formula  space group  method  result  experiment
Ti2O3  P-1  r2SCAN+U  K 169 GPa  Ti2O3 (R-3c): bulk modulus = 206 GPa (powder, synchrotron X-ray diffraction in a diamond anvil cell)
Sr₃SnS₄  #25  r2SCAN+rVV10  average partial charge on strontium by Bader partitioning 1.52 e; average partial charge on tin by Bader partitioning 1.00 e; average partial charge on sulfur by Bader partitioning -1.39 e  -